Formula, Symmetry, System, Functional, Calculated energy band gap [eV], observed
Cu3VSe2S2, Cmm2, -, HSE06, 1.8, -
Hg₂Cd₂ZnSe₅, I-4m2, -, HSE06, 0.8, -
CsSb₂F₇, C2/c, -, G0W0 with spin-orbit coupling, 7.5, -
LiLaBi₃, Pbcm, -, r2SCAN+rVV10, 0.0, -
ZrSnO₃, R-3, -, G0W0 with spin-orbit coupling, 3.7, -
Ag2MgSnS4, I-42m, -, HSE06, 1.6, -
Ca₃AlN, Pm-3m, -, HSE06, 0.0, -
MgSb₄Te₇, P-3m1, -, vdW-DF3-opt2, 0.1, -
ZnGa₂GeN₄, P1, -, HSE06, 2.9, "ZnGa2GeN4 (alloy, P63mc): band gap 3.02 eV"
zirconium vanadate, Pa-3, -, r2SCAN, 3.0, "optical gap 2.05 eV (ceramic, 298 K, UV-vis absorption)"
alpha-arsenic triselenide, -, -, an optimally tuned hybrid with spin-orbit coupling, 2.1, "optical gap 2.0 eV (monoclinic, single crystal, 10 K, direct-transition fit to absorption edge)"
orthorhombic lanthanum gallate, -, start: HSE06, GW (G₀W₀@HSE06), 6.6, band gap 4.4 eV (orthorhombic perovskite)
HfGe₂O₆, C2/c, -, HSE06, 5.9, -
In₃₁SbO₄₈, R3, no spin, r2SCANh, 1.1, -
Ca7Ag16BSe16, Cm, -, r2SCANh, 0.0, -
Gd(SH)S, P21/m, -, HSE06, 3.0, -
ScCuIn₂, Cmcm, -, r2SCAN, 0.0, -
UFeGa, P-62m, no spin, r2SCAN, 0.0, -
Y2MoO6, P212121, -, HSE06, 3.9, -
silver tungstate, P-1, -, DD-r2SCANH with spin-orbit coupling, 3.5, "Ag2WO4 (Fd-3m): band gap 3.21 eV (powder, diffuse reflectance)"
Mg₈Cd₂₃GeSe₃₂, P-42m, -, HSEsol, 1.1, -
LiScW2O8, C2/c, -, HSE06, 4.9, -
rhenium ditelluride, P-1, -, G0W0 with spin-orbit coupling, 1.0, -
lithium pyrophosphate, P-1, -, r2SCAN, 6.5, -
TlBrCl, Fmm2, -, HSE06, 2.6, -
GdAlO3 perovskite, Pnma, -, HSE06, 6.8, optical gap 7.08 eV (host exciton energy)
rubidium tellurite, C2/m, -, G0W0 with spin-orbit coupling, 6.2, -
YMoN₂, P2/c, -, HSE06, 1.2, -
Sr₁₆HfSn₁₅O₄₈, I4/m, -, HSE06, 3.8, -
FeSi₂₃O₄₈, C2, -, HSE06, 2.4, -
In₈AsP₇, F-43m, -, HSE06, 1.2, -
RuW₇S₁₆, Cm, no spin, HSE06+D3, 0.8, -